Simulation summary

Ti₂NiBeP₂ (Pmn2₁) | r2SCAN meta-GGA | incompressibility: 180 GPa
Ba₃In₂P₄ (C2/c) | HSE06 hybrid DFT | calculated smallest direct gap: 1.84 eV | theoretical density: 4.68 g cm⁻³
Ba4LaSbSe4 (P4/nmm) | DFT (PBE) | V/N: 36.5 Å³/atom
Lu₂Hf₄O₁₁ (Cm) | r2SCAN meta-GGA | V/N: 11.8 Å³/atom
BaIr2Sb2 (P3221) | r2SCAN meta-GGA | ΔH_f: -0.53 eV/atom
CsLa₂CuSe₄ (Cmcm) | r²SCAN+rVV10 | theoretical density: 5.48 g cm⁻³ | E_hull (compound itself excluded from the hull): -13 meV/atom | E_coh: 4.86 eV/atom
NaBa2LaSi2O8 (P-3m1) | HSE06 hybrid DFT | calculated smallest direct gap: 6.40 eV | theoretical density: 5.24 g cm⁻³ | E_hull (compound itself excluded from the hull): 55 meV/atom
ThCm₂O₅ (R-3m) | r2SCAN meta-GGA | theoretical density: 11.23 g cm⁻³ | E_hull (compound itself excluded from the hull): 20 meV/atom | E_coh: 7.20 eV/atom
Na₃VTe₄ (P-43m) | DFT (PBE) | ΔH_f: -0.56 eV/atom
KYPt₂As₂ (P6₃/mmc) | r2SCAN meta-GGA | rigidity modulus: 27 GPa | Young modulus: 70 GPa
YOs2Si2 (I4/mmm) | r2SCAN meta-GGA | magnetization M: 0.00 Bohr magnetons per atom
NaAuF₄ (I4/mcm) | G0W0@r²SCAN (with r²SCAN's spin-orbit coupling added) | smallest direct bandgap in single-shot GW (G₀W₀) with spin–orbit effects: 6.21 eV | calculated minimum direct gap minus fundamental gap from G0W0 with spin-orbit coupling: 0.00 eV
Zn₂PN₃ (Cmc2₁) | DFT (PBE) | V/N: 10.8 Å³/atom
Sr₃Pb₂Mn₅O₁₅ (R-3) | r²SCAN+U | magnetization M: 0.00 Bohr magnetons per atom
BaFe2P2 (I4/mmm) | r2SCAN meta-GGA | V/N: 19.3 Å³/atom; vs experimental value: volume 18.35 Å³/atom (diffraction)
MnPdAs (P-62m) | r2SCAN meta-GGA | ΔH_f: -0.43 eV/atom
NaLuO₂ (I4₁/amd) | HSE06 hybrid DFT | calculated energy gap: 5.73 eV
MoP₂O₇ (P2₁) | r2SCAN meta-GGA | calculated smallest direct gap: 0.30 eV
LaMgSnI (P-3m1) | DFT (PBE) | theoretical density: 4.52 g cm⁻³ | E_hull (compound itself excluded from the hull): 7 meV/atom | E_coh: 3.43 eV/atom
AuSiAs (R3m) | r²SCAN+rVV10 | theoretical density: 7.45 g cm⁻³ | E_hull (compound itself excluded from the hull): 49 meV/atom | E_coh: 3.96 eV/atom
Na₂NiAlO₄ (P-1) | r²SCAN+U | V/N: 9.6 Å³/atom
CsBiO₃ (P-31c) | r2SCAN meta-GGA | V/N: 20.3 Å³/atom
YbLu₂O₄ (Fd-3m) | HSE06 hybrid DFT | calculated smallest direct gap: 1.82 eV
NaSb₃F₁₀ (P6₃) | r2SCAN meta-GGA | magnetization M: 0.00 Bohr magnetons per atom